Computed values

PBEsol run on orthorhombic RuAl2 in Fddd, orthorhombic, +0.75% strain applied along the [010] axis finished: average volume per atom = 13.8 Å^3/atom
MACE-MPA-0+D3(BJ) (machine-learned potential) run on Ba3SiO5 in P-43m finished: average volume per atom = 18.7 Å^3/atom [measured: Ba3SiO5 (I4/mcm): volume = 16.62 Å³/atom (diffraction)]